PbHfO3 (space group Pbam) by vdW-DF2 → isotropic modulus of rigidity 73.0 GPa, aggregate Young's modulus 181 GPa, Poisson coefficient ν in the isotropic approximation 0.240, elastic stiffness constant C11 189 GPa, elastic stiffness constant C12 69.7 GPa, elastic stiffness constant C13 53.0 GPa
FeSiO3 orthopyroxene by r²SCANh → compression modulus 92 GPa; vs expt.: bulk modulus = 101 GPa (ferrosilite, 298 K, adiabatic, Voigt-Reuss-Hill average)
zinc blende AlP (space group F-43m), with r2SCAN cell and atomic positions by r²SCAN with independent particles and HSE06's gap, at long wavelengths → n 2.71, Δn 0.000; vs expt.: refractive index = 3 (zincblende, 300 K)
tetragonal TlS (space group I4/mcm) by r²SCAN+rVV10 → cohesive energy per atom 3.04 eV/atom
hexagonal Ti2Ga (space group P6_3/mmc) by PBE+D3 → net magnetic moment μ 0.00 μB/atom
monoclinic TlCr5Se8 (space group C2/m) by PBE+D3 (remark: D3 may have made this false) → volume per atom 21.0 A^3/atom; vs expt.: volume = 20.76 Å³/atom (diffraction)
Sn4As3 (space group R-3m) by r²SCAN0 → volume per atom 25.4 A^3/atom; vs expt.: volume = 24.76 Å³/atom (diffraction)
rhombohedral AgTaO3 (space group R3c), with r2SCAN cell and atomic positions by TASK → calculated band gap 2.81 eV
wurtzite MgTe (space group P63mc) by revPBE+D3 → cell length a 4.516 Å, lattice parameter c 7.344 Å; vs expt.: a = 4.53, c = 7.36 Å (wurtzite (B4))
cubic Co2TiSi (space group Fm-3m) by BLYP → volume per atom 12.3 A^3/atom
Pb2Nb2O3(SeO3)4 (space group C2/c) by vdW-DF3-opt2 → cell length a 26.696 Å, lattice parameter b 7.014 Å, lattice parameter c 7.677 Å, β angle 93.97 degrees
scheelite-type BaWO4 by RPBE → cell length a 5.773 Å, lattice parameter c 13.174 Å; vs expt.: a = 5.64, c = 12.7 Å (tetragonal)
cubic perovskite CaZrO3 by B3LYP → calculated band gap 5.20 eV
hexagonal CrH (space group P63/mmc) by BEEF-vdW → local spin moment on Cr 0.00 μB
Na2In2GeSe6 (space group Cc) by rev-vdW-DF2 → volume per atom 28.9 A^3/atom; vs expt.: volume = 28.33 Å³/atom (293 K, diffraction)
CuH (space group P63mc) by r²SCAN0 → calculated minimum direct energy gap 3.32 eV
alpha-Al2O3 by HSEsol → optical permittivity ε_opt 3.05; vs expt.: electronic permittivity = 3.1 (single crystal, 300 K)
rock-salt EuTe (space group Fm-3m) by LAK → net magnetic moment μ 3.50 μB/atom
α-USi2 by OFR2 → cell length a 3.934 Å, lattice parameter c 14.060 Å; vs expt.: a = 3.922, c = 14.154 Å
hexagonal perovskite Ba3MgSb2O9 by r²SCAN0 → volume per atom 14.1 A^3/atom; vs expt.: volume = 14.21 Å³/atom (diffraction)
TmNi2B2C (space group I4/mmm) by BLYP → longitudinal wave velocity vl 5.71 km s⁻¹, transverse speed of sound 2.91 km s⁻¹, Debye temp. 432 K; vs expt.: TmNi2B2C (phase not stated): Debye temperature = 320 K (1.5 to 400 K, calorimetric, specific heat)
hexagonal Ti3AlC2 (space group P6_3/mmc) by revPBE → isotropic modulus of rigidity 124 GPa, aggregate Young's modulus 293 GPa, Poisson coefficient ν in the isotropic approximation 0.180, elastic stiffness constant C11 344 GPa, elastic stiffness constant C12 73.0 GPa, elastic stiffness constant C13 64.4 GPa; vs expt.: shear modulus = 124 GPa, Young's modulus = 301 GPa (polycrystal, coarse-grained), Poisson's ratio = 0.2 (295 K, pulse-echo ultrasound)
monoclinic Zn2MoO4(TeO3) (space group P2_1) by HSEsol → cell length a 5.125 Å, lattice parameter b 8.421 Å, lattice parameter c 7.211 Å, β angle 100.15 degrees
pyrite-type RhSe2 by revPBE+D3 → net magnetic moment μ 0.00 μB/atom